Simulation summary

A-type lutetium oxide; GGA-PBE; elastic constant C33 183.6 GPa; elastic constant C44 79.98 GPa
Cd$_3$SSe$_2$ [I$\bar{4}$m2, no. 119]; GGA-PBE; elastic constant C33 59.79 GPa; elastic constant C44 22.37 GPa; Poisson's ratio (Hill average) 0.352; longitudinal speed of sound in a polycrystal 3.683 km/s; transverse speed of sound in a polycrystal 1.759 km/s; elastic Debye temperature 192.3 K
LuAlN$_2$ [P4/mmm, no. 123], cell parameters taken from ScAlN$_2$; GGA-PBEsol; elastic constant C33 657.3 GPa; elastic constant C44 189.7 GPa
indium monosulfide [P6$_3$/mmc, no. 194]; PBE+D3(BJ); elastic constant C33 40.67 GPa; elastic constant C44 10.32 GPa; Poisson's ratio (Hill average) 0.273
ordered W$_{0.5}$Mo$_{0.5}$Te$_2$ [P$\bar{6}$m2, no. 187]; LDA; elastic constant C33 54.81 GPa; elastic constant C44 27.86 GPa; Poisson's ratio (Hill average) 0.172
ordered Hf$_{0.5}$Ti$_{0.5}$C [P4/mmm, no. 123]; GGA-PBEsol; elastic constant C33 552.3 GPa; elastic constant C44 169.5 GPa; Poisson's ratio (Hill average) 0.206; longitudinal speed of sound in a polycrystal 7.351 km/s; transverse speed of sound in a polycrystal 4.473 km/s; elastic Debye temperature 658.4 K
Ba$_2$ZrSnO$_6$ [P4/mmm, no. 123]; GGA-PBEsol; elastic constant C33 296.9 GPa; elastic constant C44 91.10 GPa
Ga$_6$N$_5$P [P3m1, no. 156]; GGA-PBEsol; elastic constant C33 308.2 GPa; elastic constant C44 70.46 GPa
B4 magnesium oxide; GGA-PBEsol; elastic constant C33 105.0 GPa; elastic constant C44 61.56 GPa; Poisson's ratio (Hill average) 0.339; longitudinal speed of sound in a polycrystal 7.715 km/s; transverse speed of sound in a polycrystal 3.811 km/s; elastic Debye temperature 558.9 K [expt.: MgO (Fm-3m): Debye temperature = 946 K (limit as T approaches 0 K); MgO (cubic, Fm-3m): Poisson's ratio = 0.18; MgO (rock salt, Fm-3m): longitudinal speed of sound = 9.707 km/s (300 K, Hill average from single-crystal constants, ultrasonic pulse), transverse speed of sound = 6.05 km/s (polycrystal)]
Ni$_6$CSn$_2$ [P$\bar{6}$2m, no. 189]; GGA-PBE; elastic constant C33 202.1 GPa; elastic constant C44 70.42 GPa
rutile tin dioxide [P4$_2$/mnm, no. 136]; GGA-PBE; elastic constant C33 374.7 GPa; elastic constant C44 84.36 GPa; Poisson's ratio (Hill average) 0.289 [expt.: C33 = 449.6 GPa (single crystal), C44 = 103.1 GPa (cassiterite (rutile structure), 298 K), Poisson's ratio = 0.294 (rutile, 298 K, Hill average from single-crystal constants, ultrasonic pulse)]
Cd$_3$SeTe$_2$ [P$\bar{3}$m1, no. 164]; GGA-PBEsol; elastic constant C33 88.04 GPa; elastic constant C44 31.83 GPa; Poisson's ratio (Hill average) 0.321; longitudinal speed of sound in a polycrystal 3.588 km/s; transverse speed of sound in a polycrystal 1.841 km/s; elastic Debye temperature 208.7 K